Crystal & Symmetry & Case & Method & Result & observed \\
\hline
C6 Si5 Sn1 & P3m1, #156 & at 10 gigapascals & HSE06@PBE & calculated band gap E$_g$ 1.6 eV & - \\
layered perovskite SRO214 & - & - & PBEsol & crystallographic density D$_x$ 6.048 g cm⁻³; average nearest-neighbor distance 2.102 Å; unit cell dimension a 3.833 Å; lattice parameter c 12.72 Å; ⟨d⟩ from the Ru site to its 6 NNs 1.966 Å & density = 5.911 g/cm³ (K2NiF4 type), a = 3.86, c = 12.729 Å (100 K, diffraction) \\
AcN & P63mc & - & PBEsol & bulk modulus B$_0$ 82 GPa & - \\
copper diphosphide & P2$_1$/c, #14 & +1% equibiaxial strain in (010) & HSE06 & calculated band gap E$_g$ 1.5 eV & unstrained CuP2 (P21/c): band gap = 1.51 eV (optical absorption edge at room temperature) \\
fluorite titanium(IV) oxide & - & - & Buckingham (force field) & energy relative to the P6422 phase -324.2 meV/atom & - \\
Hf1 P2 Zn1 & R3m, #160 & at 1 gigapascals & PBE & atomic volume 23 Å^3/atom & - \\
Cd5S2SeTe2 & I-4m2 & +2.4% uniaxial strain along [001] & Stillinger-Weber (force field) & atomic volume 29 Å^3/atom & - \\
Bi1 Sb1 Se1 Te2 & - & 2D slab, +1.6% in-plane uniaxial strain perpendicular to the shortest lattice vector & HSE06@PBE & calculated band gap E$_g$ 1.0 eV & - \\
rhombohedral graphite (C) & R-3m & -1% biaxial strain in the (0001) plane & r2SCAN+rVV10 & E$_{strain}$ 7.409 meV/atom; avg. in-plane stress (+ = tension) -13.55 GPa & - \\
Ag2 Mo5 & Fmmm, #69 & -2.25% equibiaxial strain in (001) & TPSS & electronic DOS in a window of about ±0.2 eV centered on the Fermi energy 0.699 states/eV per atom & - \\
Re1 W3 & Immm, #71 & - & r2SCAN & frequency of the lowest Γ-point optical mode (negative values denote imaginary frequencies) 97.24 cm⁻¹ & - \\
Mn3ZnTe4 & P-43m & - & LDA & magnetic moment per atom 1.7 μB/atom & - \\